## Pd5Si (space group R32)
PET-OMat-S (machine-learned potential) results
remark: without LO-TO splitting
highest phonon wavenumber at q = 0 (without LO–TO splitting): 221 cm^-1

## Zn2NiCo (space group P4/mmm)
SevenNet-0 (machine-learned potential) results
remark: doubtful: it relaxed to a cell whose proportions differ from the given one's by over 8%
volume per atom: 12.0 Å³/atom

## MoZnN2 (space group P63/mmc), (10-10) in-plane biaxial strain of +1.5%, no out-of-plane cell relaxation
GGA-PBEsol results
remark: without LO-TO splitting
highest phonon wavenumber at q = 0 (without LO–TO splitting): 696 cm^-1

## Ag8W (space group I4/mmm)
r²SCAN results
density of states within about 0.2 eV of the Fermi energy: 0.448 states/eV per atom

## BaPbSO6 (space group P312)
HISS+SOC results
C33: 130.4 GPa
C44: 36.26 GPa
VRH Poisson's ratio: 0.328
aggregate compressional wave velocity V_P: 5.244 km s⁻¹
polycrystalline transverse sound velocity: 2.655 km s⁻¹
Debye temperature (elastic): 365.8 K

## FeW3 (space group R-3m)
PBEsol+DMFT results
largest persistent d-electron local moment in the paramagnet: 1.618 μ_B
largest equal-time local magnetic moment of any d shell: 2.236 μ_B

## Ag2AlAsS4 (space group P1), +0.8% biaxial strain in the (001) plane
GGA-PBEsol results
unit-cell parameter a: 5.065 angstrom
b-axis lattice constant: 6.012 angstrom
c-axis lattice parameter: 6.412 angstrom
ρ_calc: 4.396 g/cm^3
mean nearest-neighbor separation: 2.325 angstrom
distance from sulfur to the closest atom in its first coordination shell: 2.201 angstrom

## SnSe2 (space group R-3m)
DFT-LDA results
remark: doubtful: it relaxed to a cell whose proportions differ from the given one's by over 8%
volume per atom: 25.2 Å³/atom
expt.: SnSe2 (P-3m1): volume 25.64 Å³/atom (diffraction)

## ZrCu3S4 (space group P-43m), on the lattice of TiCu3S4
GGA-PBEsol results
λ_e-ph: 0.378
mean free path l_e of conduction electrons at 300 K: 3.209 nm

## PdRbKH2 (space group Cmcm)
EV93 results
electron band mass: 0.39 m_e

## hexagonal MoTe2
HSE results
remark: doubtful: it includes the strain energy of another functional's geometry
formation energy per atom: -0.33 eV/atom
expt.: MoTe2 (P21/m): formation enthalpy -84 kJ/mol (powder, 298.15 K, quoted from O'Hare and Hope)

## CuAuCl6 (space group R-3)
r²SCAN results
softest optical mode frequency at q = 0 (negative if unstable): 89.09 cm^-1